Calculated properties

| Compound | Symmetry | System | measured | Theory | Remark | net spin moment [μ_B/atom] |
|---|---|---|---|---|---|---|
| trigonal Fe3Al2Sn | P-3m1 | - | - | r2SCAN meta-GGA | - | 1.00 |
| tetragonal Sc3Co2Ga | P4/mmm | -3.6% [001] uniaxial strain, lateral dimensions fixed | - | r2SCAN meta-GGA | - | 0.17 |
| Fe2Ni3 | I4/mmm | - | Fe0.4Ni0.6 (alloy, Fm-3m): saturation moment per atom 1.45 μB | BLYP | - | 1.43 |
| trigonal Cd2MnCl6 | P-31m | - | - | MS2 | - | 0.56 |
| tetragonal SrCuCl4 | I4/mcm | - | - | PBEsol+SOC | not the ground state | 0.17 |
| rhombohedral RbCeS2 | R-3m | +2.4% strain applied along the [1-100] axis | - | HSE06 hybrid DFT | - | 0.25 |
| orthorhombic Ni3Au3Pd2 | C222 | - | - | r2SCAN meta-GGA | - | 0.36 |
| tetragonal MnCuZn6 | P4/mmm | - | - | DFT (PBEsol) | doubtful: it relaxed to a cell whose proportions differ from the given one's by over 8% | 0.36 |
| tetragonal Na2MnGeS4 | I-4 | - | - | r²SCAN+rVV10 | - | 0.00 |
| hexagonal CeCuGe | P6_3/mmc | +1.6% (0001) biaxial strain, out-of-plane dimension fixed | unstrained CeCuGe (P63/mmc): saturation moment per atom 0.4 μB (powder, 4.2 K, magnetization to 35 T extrapolated to zero field) | r²SCAN-L | - | 0.33 |
| cubic TiFeIrZn | F-43m | - | - | r²SCAN+rVV10 | doubtful | 0.41 |
| orthorhombic CrNiAuPd | Pmmm | - | - | DFT (PBEsol) | - | 0.79 |
| NbCoNiAl | F-43m | at 4.5 GPa | - | DFT (PBEsol) | - | 0.17 |
| tetragonal KMnF2Cl2 | P4/mmm | - | - | PBEsol+U | - | 0.67 |
| tetragonal FeRh3Al2 | P4/mmm | -1.5% strain applied along the [100] axis | - | r2SCAN meta-GGA | - | 0.73 |
| CrTiSi3C5 | P3m1 | - | - | r²SCAN+rVV10 | - | 0.20 |